ordered In₀.₂Al₀.₈P₀.₆As₀.₄ (R3m, rhombohedral) by PBE → harmonic mean of the directional hole effective masses 0.299 mₑ, shear modulus (VRH average) 40.17 GPa, Young's modulus (Voigt–Reuss–Hill average) 101.4 GPa, elastic stiffness c11 132.0 GPa, elastic stiffness c12 44.50 GPa
BN (F-43m) by LDA → shear modulus (VRH average) 405.3 GPa, Young's modulus (Voigt–Reuss–Hill average) 905.4 GPa, elastic stiffness c11 820.6 GPa, elastic stiffness c12 180.7 GPa, elastic stiffness c44 474.8 GPa [lab value: shear modulus = 405 GPa (cubic, polycrystal, 298 K), Young's modulus = 850 GPa (cubic, ceramic, 298 K), C11 = 820 GPa (cubic, 298 K), C12 = 190 GPa, C44 = 480 GPa (cubic)]
SrCu₅ (P6/mmm, hexagonal), neutral vacancy on the Cu sublattice (6-fold site), 36-atom supercell at +3% equibiaxial strain parallel to (0001), Sr-rich growth conditions by revPBE+D3(BJ) (remark: doubtful: it includes the strain energy of another functional's geometry) → E_form 1.24 eV
CdAs2O6 (P-31m), neutral O vacancy, 27-atom cell, from the pure elements by PBEsol → E_form 3.69 eV
monoclinic caustic soda, neutral vacancy on the H sublattice, 24-atom simulation cell by r2SCAN → total spin magnetic moment of the cell 1 μ_B, largest single-site spin moment (m_max) 0.716 μ_B
Hf2Si3C5 (P3m1), Zr substituting for Hf (site 1 of 2), 1 in 8 by WC (remark: doubtful: it includes the strain energy of another functional's geometry) → substitution energy 0.23 eV
WSSe (Cm), sheet, 2 layers by HSE06@PBE (remark: doubtful) → electron affinity 3.69 eV
CaPtSi₃ (I4mm, tetragonal), Ba dopant on a Ca site, 1/5 substitution by PBEsol → substitution energy 0.27 eV